DFT results

δ-WN (P-6m2), -1.6% uniaxial strain along [1-100] by DFT-PBE → lowest q = 0 optical phonon frequency ν_opt (minus sign if imaginary) 448.4 cm⁻¹
CoNi2RuSi4 (Pm), at 6 GPa by DFT-PBEsol → net magnetization 0.03 Bohr magnetons per atom
In2GaAlSe6 (Cm) by MACE-MPA-0+D3(BJ) (machine-learned potential) → Voigt–Reuss–Hill shear modulus 18.57 GPa, Young's modulus (Voigt–Reuss–Hill average) 49.72 GPa, Poisson's ratio (Hill) 0.339, longitudinal wave speed cL in a polycrystal 3.730 km s⁻¹, vt (polycrystal) 1.842 km s⁻¹, θD from the mean sound velocity 212.6 K
TiSiC2 (P6_3mc), biaxial ε∥ = +1.5%, (0001) plane by DFT (LDA) → theoretical min. direct gap 1.011 eV
HfTiSe4 (Pc), on the lattice of HfTiS4 by DFT-PBE (remark: doubtful: the gap is so narrow that the bands may be crossed or inverted) → theoretical band gap 0.11 eV
Pb2SbVO6 (Amm2), uniaxial strain ε = +2% along [010] by DFT-HSE06 → largest atomic spin magnetic moment 1.630 μ_B
YScSi2O7 (C2) by rSCAN → me* 1.93 m_e
Ta2V3C5 (P-6m2), constrained to the Ta2Nb3C5 lattice by DFT-PBE → theoretical band gap 0.00 eV
WS2 (P6_3/mmc), uniaxial strain ε = +2% along [11-20] by PBE+D3(BJ) → lowest q = 0 optical phonon frequency ν_opt (minus sign if imaginary) 28.13 cm⁻¹
anatase TiO2 (I4_1/amd), uniaxial strain ε = +1% along [110] by DFT-PBE → theoretical min. direct gap 2.318 eV; vs experiment: unstrained TiO2 (anatase, I41/amd): smallest direct gap 3.98 eV (experiment quoted from earlier work)
BiIn3O6 (R3) by DFT (LDA) → me* 0.77 m_e
Mo4Nb2N3 (C2/m) by MACE-MPA-0 (machine-learned potential) → E_form -0.47 eV atom⁻¹
Li2TaNbO6 (C2), biaxial ε∥ = +2%, (100) plane by SCAN (remark: doubtful) → me* 3.10 m_e
HfMoN2 (P-3m1), -1% biaxial strain in the (11-20) plane by DFT-PBE → lattice strain Δd/d0 of the (11-20) planes 0.733 %
LuNi2Si2 (I4/mmm) by DFT-PBE → density of electronic states g(E) within roughly 0.2 eV on either side of the Fermi level 0.592 states/eV per atom
VN (P6_3mc) by DFT-PBEsol → ρ_calc 5.156 g cm⁻³, mean nearest-neighbour distance 1.853 Å, length of lattice vector a 2.974 Å, c 5.462 Å, average nearest-neighbor distance at the 4-coordinate V site 1.910 Å; vs experiment: VN (phase not stated): density 6.13 g/cm³ (cubic)